Computed values

B3 beryllium telluride by DFT-r2SCAN => average electron effective mass 0.38 m₀
PSCl$_{2}$F (Pnma) by r2SCAN+rVV10 => net magnetization 0.00 μB per atom
MgZn$_{2}$O$_{3}$ (R3m), gap: name the optimally tuned hybrid with spin–orbit coupling gap 4.298 direct_gap 4.298, wavelength: 222 by Independent particles on r2SCAN's bands => threshold energy hν for an absorption coefficient of 1 per micron 4.30 eV, n(0) (IPA) 1.76
perovskite potassium nickel trifluoride by DFT-HSE06 => HSE06-calculated exchange interaction between nearest neighbours (positive favours antiparallel spins) 11.91 meV
tetrafluorosilane (SiF$_{4}$) (I$\bar{4}$3m), parts: molecules by PBE+D3 => volume in PBE+D3 16.86 Å³ per atom, lattice energy in PBE+D3 28.6 kJ/mol, lattice energy in PBE+D3, without its dispersion term 7.5 kJ/mol; vs experimental value: volume 15.83 Å³/atom (diffraction)
perovskite strontium molybdate(IV) (Pm$\bar{3}$m) by DFT-PBEsol => ratio (cost of electron transfer between two ions)/(orbital broadening by hopping) 0.62
POCl$_{2}$F (P2$_{1}$/c) by r2SCAN+rVV10 => calculated band gap 5.75 eV
MgZnO$_{2}$ (P3m1) by DFT-r2SCAN => ΔH$_{f}$ -2.25 eV atom⁻¹
zinc(II) oxide (ZnO), N at the O position by HSE06's form, relaxed => defect donor level below the conduction band minimum (hybrid functional, relaxed) 2.34 eV, acceptor transition level of the defect relative to the valence band maximum, from a relaxed hybrid-functional calculation 1.72 eV, depth of the deepest defect level from the nearest band edge (hybrid functional, relaxed) 1.20 eV
aluminum nitride (AlN), O at the N position by DFT-r2SCAN => ΔE$_{f}$ of the defect at midgap under optimal growth conditions for its formation -0.06 eV
NaMoO3 (Pm-3m), u: 2.8, j: 0.29, wavelength: 1064 by PBEsol+DMFT => free-carrier plasma energy ħω_p (DMFT) 4.66 eV, plasma edge energy from dynamical mean-field theory 1.93 eV, DMFT-calculated real dielectric constant ε$_{1}$ at a wavelength of 1064 nm -11.4, DMFT-calculated dielectric loss factor ε″ at a wavelength of 1064 nm 2
rhombohedral cesium germanium tribromide (R3m), kelvin: 350 by dynamics in feram => T$_{C}$ (feram) 83 K, spontaneous polarization P$_{s}$ at 350 K from feram 0.0 μC cm⁻²
tetragonal perovskite BTO, lattice: 3.994 by DFT-PBEsol => lowest polar frequency in PBEsol -222 cm⁻¹, negative if imaginary, depth of the deepest polar well in PBEsol 42.7 meV per formula unit, polarisation at the well's bottom in PBEsol 48.9 μC/cm², polar mode's effective charge in PBEsol 10.14 e
zinc-blende ZnSe (F-43m) by DFT-r2SCAN => density 5.27 g/cm3, signed distance to the hull of all other phases (positive above) -527 meV atom⁻¹, cohesive energy per atom 2.85 eV atom⁻¹; vs experimental value: density 5.26 g/cm³ (300 K), cohesive energy 2.58 eV per atom (printed per chemical bond, four bonds per atom pair)
face-centered cubic metallic lead, mu star: 0.09 by Allen and Dynes's formula in PBEsol => superconducting temperature by Allen and Dynes's formula 5.6 K; vs experimental value: superconducting temperature 7.19 K (bulk)
In$_{3}$GaP$_{4}$ (P$\bar{4}$3m), thickness: 1500, lifetime: 10 by DEVSIM => tandem cell efficiency 8.7 %, top subcell short-circuit current density (J$_{SC}$) 35.9 mA/cm², J$_{sc}$ of the Si subcell 6.5 mA/cm², top-junction V$_{OC}$ 0.77 V
In2GaP3 (Imm2) by DFT-r2SCAN => ΔH$_{f}$ -0.41 eV atom⁻¹
LiFePO4 (Pnma), cutoff: 4.4, rate: 1, voltage: 2.89, barrier: 0.29 by PyBaMM => delivered cathode specific energy in the modeled cell 484 Wh/kg, delivered capacity per unit cathode mass in the simulated cell 169 mAh/g, simulated average cell voltage during discharge 2.87 V
cesium germanium triiodide (CsGeI$_{3}$) (R3m) by DFT-r2SCAN => ΔH$_{f}$ -0.94 eV atom⁻¹
CaLaNiFeO6 (Pc) by DFT-r2SCAN => signed distance to the hull of all other phases (positive above) -7 meV atom⁻¹
white tin (tin) by DFT-r2SCAN => volume per atom 27.6 Å³/atom; vs experimental value: volume 27.05 Å³/atom (diffraction)
Pb2Bi (Immm) by DFT-r2SCAN => volume per atom 31.5 Å³/atom
Zn$_{3}$BeTe$_{4}$ (P$\bar{4}$3m), density: 18, kelvin: 300, masses: electron 0.59 hole 1.72 by the equilibrium of acceptors and holes => E$_{F}$ − E$_{VBM}$ (T = 300 K) 0.12 eV, native-defect charge compensation ratio 0.0 %